According to r2SCAN+rVV10, Pb₃LaTe₄ (No. 221) has an E_f of -0.79 eV per atom.
According to r2SCAN, PbV₂O₆ (No. 160) has an E_f of -2.19 eV per atom. Experiment gives PbV2O6 (Pnma) a formation enthalpy of -1842 kJ/mol (room-temperature solution calorimetry).
According to r2SCAN, Sc₂Rh₆P (No. 225) has an E_f of -0.86 eV per atom.
According to r2SCAN+D4, CuNbCl3F3 (R3) has an E_f of -2.07 eV per atom.